Calculated properties

| formula | symmetry | case | method | remark | result | lab value |
|---|---|---|---|---|---|---|
| MnGa4 | Im-3m, no. 229 | +4.5% shear strain between [110] and [001] | r2SCAN meta-GGA | not the ground state | average DOS within approximately ±0.2 eV of the Fermi level 0.285 states/eV per atom; near-EF spin polarization 68.33 %; maximum local spin moment 1.137 μ_B; strain energy Es 7.768 meV/atom; σ_shear 3.275 GPa | MnGa4 (Im-3m): ordered moment = 0.8 μB (for Mn, at 1.5 K, by neutron powder diffraction, on a polycrystal) |
| GaSe | P6_3/mmc, no. 194 | - | r2SCAN meta-GGA | - | average DOS within approximately ±0.2 eV of the Fermi level 0.347 states/eV per atom; mean Fermi velocity ⟨vF⟩ 7.293 10⁵ m/s; energy relative to the I4/mmm phase 94.54 meV/atom | - |
| VIn4 | Im-3m, no. 229 | - | r²SCAN+SOC | - | average DOS within approximately ±0.2 eV of the Fermi level 0.399 states/eV per atom; maximum local spin moment 1.035 μ_B; largest orbital moment magnitude on any atom 0.033 μ_B | - |
| VNi2Zn3 | P4/mmm, no. 123 | - | r²SCAN-L | - | average DOS within approximately ±0.2 eV of the Fermi level 0.582 states/eV per atom | - |